Computed values

[AM05] PbGe₂Si₅ [#25], at 6 GPa: calculated electronic band gap = 0.00 eV
[SevenNet-0 (machine-learned potential)] In7NP3As3 [R3m]: frequency of the lowest Γ-point optical mode (negative values denote imaginary frequencies) = 18.93 cm^-1
[PBEsol] Fe₅Sn₂Si [#65], +3% uniaxial strain along [010] (remark: not the ground state): mean atomic volume = 12.6 Å3/atom
[EV93] C₈H₆N₂O₂S₄ [#2]: hole effective mass mh* harmonically averaged over directions = 0.937 m0
[r2SCAN] Zr3HfO8 [Pmm2], +1.5% shear strain between [100] and [010] (remark: doubtful): hole effective mass mh* harmonically averaged over directions = 1.591 m0
[GFN1-xTB (tight binding)] Si-III, +1.5% uniaxial strain along [110]: strain energy Es = 1.440 meV/atom, uniaxial normal stress (compression negative) = 1.514 GPa
[RPA@r2SCAN] ZnSe [#194]: heat of formation = -0.59 eV atom⁻¹; vs experiment: ZnSe (F-43m): formation enthalpy -163.2 kJ/mol (298 K)
[HSE06] Ag₂InSbSe₄ [#66]: electronic density of states near the Fermi level (within about 0.4 eV) = 0.146 states/eV per atom
[r2SCAN+D3(BJ)] Sr2CaZr3O9 [Pm] (remark: doubtful: it includes the strain energy of another functional's geometry): heat of formation = -3.64 eV atom⁻¹
[LDA] AlSb [#166], at 2 GPa: mean atomic volume = 21.5 Å3/atom; vs experiment: AlSb (F-43m) at ambient pressure: volume 28.86 Å³/atom (diffraction)
[HSE06] CuAg₄Zn₄ [#139], on the lattice of AuAg4Zn4: calculated electronic band gap = 0.00 eV
[SOGGA11] Pt₃ZnSb₂ [#63]: heat of formation = -0.48 eV atom⁻¹